Computed values

fcc iridium | PBE+D3 | elastic stiffness coefficient c33: 629 GPa | elastic stiffness coefficient c44: 281 GPa | elastic stiffness coefficient c66: 281 GPa [lab value: C44 262 GPa (fcc)]
Heusler Cu2NiSn, r2SCAN-optimized structure | RPA (remark: from white Sn) | formation energy: 0.0 eV/atom [lab value: Cu2NiSn (alloy, Fm-3m): formation enthalpy -56.39 kJ/mol (298 K, tin solution drop calorimetry)]
rocksalt manganous oxide | RPBE | spin magnetic moment μS on the manganese atom: 4.11 Bohr magnetons [lab value: ordered moment 4.55 μB (rhombohedrally distorted rocksalt, antiferromagnetic, for Mn, 7.7 K, neutron powder diffraction)]
bismuthinite (bismuth trisulfide) | vdW-DF3-opt2, Reuss's bound, as under hydrostatic pressure | K0: 37 GPa [lab value: bulk modulus 36.6 GPa (pressure-volume equation of state)]
AgCd2GaS4 (Pmn21) | BLYP | average volume per atom: 26 Å³/atom [lab value: volume 23.30 Å³/atom (293 K, diffraction)]
SrSn2Se4 (No. 43) | HSE06, corrected for spin-orbit coupling (remark: it relaxed far from the starting structure) | calculated min. direct gap: 2.05 eV
sillenite-type bismuth silicon oxide | HSEsol | K0: 67 GPa [lab value: bulk modulus 63 GPa (powder, synchrotron X-ray diffraction under pressure)]
europium (No. 229) | DFT (PBE) | elastic stiffness coefficient c33: 18.0 GPa | elastic stiffness coefficient c44: 17.8 GPa | elastic stiffness coefficient c66: 17.8 GPa
brannerite-type magnesium metavanadate | rVV10 | average volume per atom: 12 Å³/atom [lab value: volume 11.28 Å³/atom (diffraction)]
D022 VNi3 | r2SCAN+rVV10 | energy required to separate the solid into free neutral atoms: 5.14 eV/atom
Sr2Si5N8 (No. 31) | revTPSS | lattice parameter a: 5.716 Å | b-axis lattice constant: 6.861 Å | length of lattice vector c: 9.347 Å
calcium subnitride (No. 166) | r2SCAN+D4 | formation energy: -0.9 eV/atom